Simulation summary

- ordered Hf₀.₅Ti₀.₅O₃ (space group Pm, No. 6): rVV10 (remark: without LO-TO splitting) maximum zone-center phonon frequency (no LO-TO splitting) 918 cm-1
- ordered AlAs₀.₆Sb₀.₄ (space group Imm2, No. 44), (001) plane strained biaxially by +1%: PET-MAD-S 1.6 (machine-learned potential) E_strain 1.421 meV/atom, average in-plane normal stress (+ tensile, − compressive) 0.883 GPa
- InGa7Se6S2 (space group P3m1): r²SCAN+D3(BJ) harmonic mean of the directional hole effective masses 0.364 m₀
- RbBrF6 (space group R-3m), +1.5% biaxial strain in the (10-10) plane: DFT (r2SCAN) average volume per atom 16.8 Å³/atom
- fergusonite O₄TaY (space group C2/c, No. 15), at 4.5 GPa: DFT (r2SCAN) average volume per atom 11.9 Å³/atom; vs measured: O4TaY (P2/c) at ambient pressure: volume 12.25 Å³/atom (diffraction)
- HfRu₃Ta₂ (space group P4/mmm, No. 123): DFT (PBEsol) density of states within about 0.2 eV of the Fermi energy 1.079 states/eV per atom, direction-averaged Drude plasma frequency 4.870 eV, ωp (basal plane) 5.317 eV, unscreened plasma frequency along c 3.822 eV, bulk resistivity × MFP, directional mean 8.684 10⁻¹⁶ Ω m², product of resistivity and electron mean free path in the ab plane 7.153 10⁻¹⁶ Ω m²
- Ga3AlN4 (space group P-43m), +0.8% biaxial strain in the (001) plane: revTPSS calculated energy gap 2.12 eV; vs measured: Ga3AlN4 (alloy, P63mc): band gap 3.95 eV (film, 106 nm, 300 K, spectroscopic ellipsometry)
- AsBGaSb (space group Pmm2, No. 25), at 6 GPa: DFT (r2SCAN) density of states within about 0.2 eV of the Fermi energy 0.030 states/eV per atom